antiperovskite Sm3InN: theory against experiment

Volume: calculated: r2SCAN meta-GGA 24.05 Å³/atom; PET-OMat-S (machine-learned potential) 24.34 Å³/atom; DFT (PBE) 25.12 Å³/atom | lab: 23.64 Å³/atom (diffraction)
Lattice constant a: calculated: DFT (PBE) 5.008 Å; DFT (PBEsol) 4.912 Å | lab: 4.908 Å (cubic)